* PtCu (No. 123), at 9 GPa: PET-OMat-S (machine-learned potential) (remark: without LO-TO splitting) ω_max(Γ) 246 cm⁻¹
* HfNiSi (F-43m): PBE (remark: without LO-TO splitting) ω_max(Γ) 297 cm⁻¹
* ScAlN2 (P-3m1), +1.5% biaxial strain in the (0001) plane: PET-OMAD-S (machine-learned potential) (remark: without LO-TO splitting) ω_max(Γ) 715 cm⁻¹
* Li2ZnOSe (P4/mmm), +2.4% uniaxial strain along [100]: MACE-MPA-0 (machine-learned potential) (remark: without LO-TO splitting) ω_max(Γ) 504 cm⁻¹
* PtCu2 (No. 164): EAM (force field) (remark: without LO-TO splitting) ω_max(Γ) 245 cm⁻¹
* TaIrCoNi (No. 47): PBEsol (remark: without LO-TO splitting) ω_max(Γ) 257 cm⁻¹
* ordered Sc0.5In0.5N (No. 123), +3% uniaxial strain along [001], other dimensions held: PBE+D3(BJ)-ATM (remark: without LO-TO splitting) ω_max(Γ) 458 cm⁻¹
* PtTe2 (No. 164): rev-vdW-DF2 (remark: without LO-TO splitting) ω_max(Γ) 164 cm⁻¹
* InSb (No. 123): PBEsol (remark: without LO-TO splitting) ω_max(Γ) 144 cm⁻¹; vs observed: InSb (zinc blende, F-43m): highest zone-centre phonon = 180 cm⁻¹ (Raman spectroscopy)
* α-SnO (P4/nmm), +1% biaxial strain in the (001) plane: LDA (remark: without LO-TO splitting) ω_max(Γ) 455 cm⁻¹
* NbP (No. 109), at 4 GPa: PET-OMAD-S+D3(BJ) (machine-learned potential) (remark: without LO-TO splitting) ω_max(Γ) 419 cm⁻¹; vs observed: NbP (I41md) at ambient pressure: highest zone-centre phonon = 391 cm⁻¹ (single crystal, Raman at room temperature)
* MoW2Te6, sheet: Stillinger-Weber (force field) (remark: without LO-TO splitting) ω_max(Γ) 306 cm⁻¹
* K4AgCl5 (Immm): PET-OMat-S (machine-learned potential) (remark: without LO-TO splitting) ω_max(Γ) 181 cm⁻¹
* vacancy-ordered double perovskite Cs2SnI6, +0.5% biaxial strain in the (110) plane: PBE (remark: without LO-TO splitting) ω_max(Γ) 150 cm⁻¹
* CaPd2P2 (I4/mmm), +3% biaxial strain in the (001) plane, other dimensions held: PBEsol (remark: without LO-TO splitting) ω_max(Γ) 391 cm⁻¹
* ordered Hg0.5Zn0.5S0.75Se0.25 (No. 156): revPBE+D3(BJ) (remark: without LO-TO splitting) ω_max(Γ) 334 cm⁻¹
* SnSeTe, two-dimensional crystal, +2.4% biaxial strain in its plane: MACE-MPA-0 (machine-learned potential) (remark: without LO-TO splitting) ω_max(Γ) 186 cm⁻¹
* A15 Ti3Au: EAM (force field) (remark: without LO-TO splitting) ω_max(Γ) 371 cm⁻¹
* In2CN (No. 166): PET-OMat-S (machine-learned potential) (remark: without LO-TO splitting) ω_max(Γ) 476 cm⁻¹
* ordered CoGe0.25Si0.75 (No. 146): SevenNet-0 (machine-learned potential) (remark: without LO-TO splitting) ω_max(Γ) 396 cm⁻¹
* CuAu-type PtNi: AM05 (remark: without LO-TO splitting) ω_max(Γ) 261 cm⁻¹
* Hg2PF (R3m): SevenNet-l3i5 (machine-learned potential) (remark: without LO-TO splitting) ω_max(Γ) 282 cm⁻¹
* AgLiCl2 (No. 166), -1% uniaxial strain along [0001]: MACE-MPA-0+D3(BJ) (machine-learned potential) (remark: without LO-TO splitting) ω_max(Γ) 290 cm⁻¹
* Pt2GeSi (Pmn21): MACE-MPA-0 (machine-learned potential) (remark: without LO-TO splitting) ω_max(Γ) 355 cm⁻¹